{"formula": "La3CoIn3Si2", "sg": "P-62m, #189", "xc": "r²SCAN", "bulk modulus [GPa]": 71}
{"formula": "NiAu3", "sg": "P4/mmm", "xc": "r²SCAN", "bulk modulus [GPa]": 162}
{"formula": "VCr2Pt9", "sg": "P4/mmm, #123", "xc": "r²SCAN", "bulk modulus [GPa]": 244}
{"formula": "V2Ni3Ge", "sg": "P63/mmc, #194", "xc": "r²SCAN", "bulk modulus [GPa]": 200}
{"formula": "SrY4In5", "sg": "P4/mmm, #123", "xc": "r²SCAN", "bulk modulus [GPa]": 52}
{"formula": "Y6FeTe2", "sg": "P-62m, #189", "xc": "r2SCAN+rVV10", "bulk modulus [GPa]": 59}
{"formula": "HfTiAl4", "sg": "F-43m", "xc": "r²SCAN", "bulk modulus [GPa]": 124}
{"formula": "(H3O)AsF6", "sg": "P-1", "xc": "r2SCAN+rVV10", "bulk modulus [GPa]": 20}
{"formula": "CoSeO3·H2O", "sg": "P21/c, #14", "xc": "r2SCAN+U+rVV10", "bulk modulus [GPa]": 34}
{"formula": "Ba2Al2Sb3", "sg": "C2/m, #12", "xc": "r2SCAN+rVV10", "bulk modulus [GPa]": 36}
{"formula": "Y3AlN", "sg": "Cmcm, #63", "xc": "r²SCAN", "bulk modulus [GPa]": 82}
{"formula": "margarite-2M1 (CaAl4Si2O10(OH)2)", "xc": "r²SCAN", "bulk modulus [GPa]": 112}
{"formula": "C5H8N10", "sg": "P21, #4", "xc": "r2SCAN+rVV10", "bulk modulus [GPa]": 16}
{"formula": "Ca5Au2Sn", "sg": "I4/mcm, #140", "xc": "r²SCAN", "bulk modulus [GPa]": 39}
{"formula": "Sr4Au3Sn", "sg": "Pmm2, #25", "xc": "r²SCAN", "bulk modulus [GPa]": 39}
{"formula": "CaNiGa3Ge", "sg": "I4mm", "xc": "r²SCAN", "bulk modulus [GPa]": 78}
{"formula": "cubic CsSnI3", "sg": "Pm-3m, #221", "xc": "r2SCAN+rVV10", "bulk modulus [GPa]": 19}
{"formula": "tetragonal CsPb2Cl5", "sg": "I4/mcm", "xc": "r2SCAN+rVV10", "bulk modulus [GPa]": 21, "measured": "bulk modulus = 13.1 GPa (tetragonal layered, single crystal, 300 K, high-pressure single-crystal X-ray diffraction)"}
{"formula": "Na2S2O8", "sg": "P-1, #2", "xc": "r²SCAN", "bulk modulus [GPa]": 35}
{"formula": "C14H14CdN6O3S2", "sg": "C2/c, #15", "xc": "r2SCAN+rVV10", "bulk modulus [GPa]": 19}
{"formula": "MnFe3As4", "sg": "Pm", "xc": "r²SCAN", "bulk modulus [GPa]": 76}
{"formula": "Mn2TiGa", "sg": "Fm-3m, #225", "xc": "r²SCAN", "bulk modulus [GPa]": 86}
{"formula": "K3HoSi2O7", "sg": "P63/mcm, #193", "xc": "r²SCAN", "bulk modulus [GPa]": 98}
{"formula": "SrNi2Al3", "sg": "Cmcm, #63", "xc": "r²SCAN", "bulk modulus [GPa]": 91}